DFT results

formula, symmetry, system, method, remark, result, expt.
SnSSe, Cm, "(100) biaxial strain, ε∥ = +2.4%, ε⊥ = 0", PET-OMAD-S+D3(BJ) (machine-learned potential), -, "energy relative to the unstrained cell 9.412 meV/atom; mean in-plane stress, positive in tension 2.635 GPa", -
2H graphite (carbon), -, ε_biax = -1% in the (0001) plane, rev-vdW-DF2, -, volume 8.5 Å³ per atom, unstrained C (P63/mmc): volume 8.82 Å³/atom (diffraction)
trigonal trimagnesium diarsenide, -, -, PET-OMAD-S (machine-learned potential), -, lowest optical phonon at the zone centre (negative if imaginary) 108.7 cm⁻¹, -
PtNiGeSi, P2₁/m, -, optB88-vdW, -, calculated band gap 0.00 eV, -
marcasite-type RuAs2, Pnnm, -, r2SCAN, -, volume 16.9 Å³ per atom, volume 16.61 Å³/atom (diffraction)
CaCu₂ZrSn₂, R3m, using the CaAu₂ZrSn₂ cell parameters, PBE, -, mean distance to the nearest neighbour 2.754 Å; mean distance from the Cu site to its 8 nearest neighbours 2.882 Å, -
Hg₂BeSTe₂, Imm2, -, PBEsol, without LO-TO splitting, highest zone-center phonon 432 cm⁻¹, -
In₄P₂AsSb, C2, -, PET-OMat-S (machine-learned potential), -, volume 29.6 Å³ per atom, -
w-boron nitride, P6₃mc, -, HSE06, -, calculated band gap 6.58 eV, "BN (hexagonal, P63/mmc): band gap 6.0 eV"
lanthanum yttriate, P-3m1, ε_biax = +2.4% in the (0001) plane, PBEsol, -, calculated smallest direct gap 3.609 eV, -
RuCoNiSi₆, P3m1, -, vdW-DF-C09, -, density of states within about 0.2 eV of the Fermi level 0.383 states/eV per atom, -
TaNbC, P-3m1, ε_biax = +0.75% in the (11-20) plane, PBE, -, lowest optical phonon at the zone centre (negative if imaginary) 72.22 cm⁻¹, -
SnGeO4, R-3m, -, r2SCAN, -, calculated smallest direct gap 2.815 eV, -
NbWCN, Pmma, ε_biax = -3% in the (001) plane, PET-OMAD-S (machine-learned potential), -, volume 10.0 Å³ per atom, -
Mg₂SO, P4/mmm, -, PBEsol, -, lowest optical phonon at the zone centre (negative if imaginary) -197.1 cm⁻¹; mean electronic relative permittivity 4.574, -
Si5C4Ge, Cm, -0.5% uniaxial strain along [100], PBE, -, volume 12.1 Å³ per atom, -
Sr₂HfZrO₆, Pmm2, -, optB88-vdW, doubtful, electron effective mass 0.51 electron masses, -
Fe4Co, Fmmm, +2% biaxial strain in the (001) plane, PBEsol, -, volume 11.3 Å³ per atom, -
ordered Ta₀.₅Nb₀.₅O₂, Cmmm, -, revPBE, -, density of states within about 0.2 eV of the Fermi level 0.498 states/eV per atom, -
vanadium(III) oxide bromide, -, "2D sheet, +4% uniaxial strain along the shortest lattice vector, other dimensions fixed", PBEsol, -, work function 5.00 eV, -
ordered MnS₀.₅Te₀.₅, P3m1, -, PBEsol, not the ground state; without LO-TO splitting, highest zone-center phonon 294 cm⁻¹, -
SrMn₂As₂, P-3m1, -, PBEsol, not the ground state, volume 19.6 Å³ per atom, -
MgZnGe₂O₆, Pmc2₁, -, rigid-ion Morse (force field), without LO-TO splitting, highest zone-center phonon 906 cm⁻¹, -
MgInCH, P4/mmm, -, SevenNet-l3i5 (machine-learned potential), -, lowest optical phonon at the zone centre (negative if imaginary) -423.9 cm⁻¹, -
ScTi2BiO6, R3, -, PBEsol, -, density of states within about 0.2 eV of the Fermi level 0.483 states/eV per atom, -
CdSiSeTe₂, -, 2D sheet, PBE, doubtful, density of states within about 0.2 eV of the Fermi level 0.370 states/eV per atom, -
GaHg, P2₁3, using the AgHg cell parameters, PBE, -, calculated band gap 0.00 eV, -
Co₃Ag, I4/mmm, spin-paired calculation, LAK, doubtful: it includes the strain energy of another functional's geometry, energy relative to the ferromagnetic start 1003 meV per Co atom, -
In₄AlP₄Sb, Cm, -, PBE, -, lattice constant a 22.06 Å; lattice constant b 4.229 Å; lattice constant c 5.991 Å; density 4.511 g/cm³; mean distance to the nearest neighbour 2.536 Å; β of the conventional cell 105.4 °, -
VNiSi, F-43m, -, PBE, -, lattice constant a 5.490 Å; density 5.530 g/cm³; mean distance to the nearest neighbour 2.377 Å, -
platinum disulphide, P-3m1, ε_biax = +1% in the (0001) plane, MACE-MPA-0+D3(BJ) (machine-learned potential), -, "energy relative to the unstrained cell 2.317 meV/atom; mean in-plane stress, positive in tension 2.058 GPa", -
Mg₂FeAs₂O₈, P2₁/c, -, PBE+U, -, largest spin moment on one atom 3.770 μB, -